r2SCAN gives Sr2AuSb (Fm-3m) a shear modulus of 24 GPa and a Young's modulus of 60 GPa.
HSE06 gives RbBSe3 (P21/c) a calculated least direct gap of 2.63 eV.
r2SCAN gives AlTa3O9 (P-6c2) a net magnetic moment of 0.00 μB/atom.
the RPA on the bulk modulus (on r²SCAN's orbitals) gives Ti4O5 (I4/m) a bulk modulus by the RPA of 212 GPa.
r2SCAN gives the (20-1) surface of SrPd3P2 (C2/m) a work function of 3.80 eV.
r²SCAN+rVV10 gives AgAlGeTe4 (I-4) a density of 5.51 g/cm³, an energy above competing phases of -6 meV/atom and a cohesive energy of 3.25 eV/atom.
r²SCAN+rVV10 gives Zn3MnS4(11-20) (P3m1) an ionization energy of 6.06 eV.
r2SCAN predicts that Ti3Sn (Cmcm) has a bulk modulus of 110 GPa.
r²SCAN disordered spins gives B2 MnNi (transition: Curie) a mean-field Curie temperature from disordered spins of 2076 K.
r2SCAN gives NaGaH3 (P21/c) a shear modulus of 6 GPa and a Young's modulus of 16 GPa.
r2SCAN predicts that LaFe2H6(10-11) (P6/mmm) has a work function of 3.59 eV.
r2SCAN predicts that ordered Hf0.25Ti0.75N (R-3m) has a volume of 10.0 Å³/atom.
r2SCAN predicts that Sc3P2 (Pnma) has a shear modulus of 64 GPa and a Young's modulus of 158 GPa.
r2SCAN predicts that FeCo2B(011) (Pnma) has a work function of 4.45 eV.
PBEsol predicts that Y2MgO (R-3m) has a density of 4.34 g/cm³, an energy above competing phases of 125 meV/atom and a states at Fermi level of 0.77 per eV per atom.
r²SCAN+U with independent particles and HSE06's gap, at long wavelengths predicts that CaVO2 (R-3m) (gap: HSE06, wavelength: 589, thickness: 500) has a long-wave refractive index by independent particles of 2.13 and a long-wave birefringence by independent particles of 0.083.
r2SCAN gives cesium dodecaborate (Cs2B12H12) (Fm-3) a volume of 13.8 Å³/atom. Experiment gives it a volume of 13.80 Å³/atom (diffraction).
r2SCAN predicts that Mn3N (P6322) has a largest atomic moment of 3.11 μB, a magnetisation of 0.00 T, a size of the spin polarisation at Fermi level of 0.00 % and a lead of parallel spins over the best other order of -100 meV per magnetic atom.
r2SCAN gives the (001) surface of YO(OH) (P21/m) an ionization energy of 4.89 eV.
r2SCAN gives Ti2In2N (P63/mmc) a bulk modulus of 116 GPa.
r²SCAN+DMFT at 600 K with a fixed double counting, paramagnetic predicts that hexagonal Mn5Si3 has a paramagnet's gap by DMFT of 0.0 eV and a largest instantaneous local moment along one axis by DMFT of 2.50 μB. In experiments on Mn5Si3 (P63/mcm), the band gap is 0 eV (metallic, no gap).
the RPA on the volume (on r²SCAN's orbitals) predicts that ThNi2H6 (P6/mmm) has a volume by the RPA of 7.92 Å³ per atom.
r2SCAN predicts that Mg2Cd3TeS4 (C2) has a shear modulus of 17 GPa and a Young's modulus of 47 GPa.
HSE06 predicts that CuNbO3F (P-1) has a calculated band gap of 4.03 eV.